First-principles data

Compound	Symmetry	Case	Method	Remark	Result	experiment
tetragonal Y₂AsPO₈	#122	-	MACE-MPA-0 (machine-learned potential)	-	G_Hill 13.90 GPa; VRH Young's modulus 39.15 GPa	-
cubic perovskite CaMoO3	Pm-3m	-	PBEsol+U	-	calculated energy band gap 0.00 eV	-
monoclinic WTa	#10	-	PET-OMAD-S (machine-learned potential)	-	formation energy -0.03 eV atom⁻¹	-
hexagonal AlN	#187	-	LDA	doubtful: it relaxed to a cell whose proportions differ from the given one's by over 8%	cell volume per atom 11.2 Å³ per atom	AlN (P63mc): volume = 10.43 Å³/atom (diffraction)
anatase HfO2	I41/amd	-	r²SCAN	doubtful: it includes the strain energy of another functional's geometry	formation energy -3.76 eV atom⁻¹	HfO2 (phase not stated): formation enthalpy = -1140 kJ/mol, or -3.938 eV/atom
CoCl₂	-	nanosheet, +0.5% uniaxial strain in its plane, at right angles to a shortest lattice vector	PBE	-	lowest zone-centre optic mode frequency (negative when imaginary) 148.8 cm-1	-
trigonal Ti₂CrN₃	#164	-	MACE-MPA-0 (machine-learned potential)	without LO-TO splitting	maximum zone-center phonon frequency (no LO-TO splitting) 543 cm-1	-
CoAl2	P-3m1	-	PBEsol	-	polycrystalline longitudinal sound velocity 6.606 km s⁻¹; isotropic aggregate VS 3.587 km s⁻¹; Debye temperature derived from elastic moduli 502.7 K	-
monoclinic V₂ZnO₆	#5	+2.25% biaxial strain in the (001) plane	PBEsol	doubtful	hole conductivity effective mass (directional harmonic mean) 2.336 m_e	-
cubic MoVSr₂O₆	#225	-	SevenNet-l3i5 (machine-learned potential)	not the ground state	lowest zone-centre optic mode frequency (negative when imaginary) -246.7 cm-1	-
PrSmO3	P3m1	-	PBEsol	-	total magnetic moment per atom 1.40 Bohr magnetons per atom	-
tetragonal ordered AlP₀.₄As₀.₄Sb₀.₂	#119	-	LDA	doubtful	hole conductivity effective mass (directional harmonic mean) 0.391 m_e	-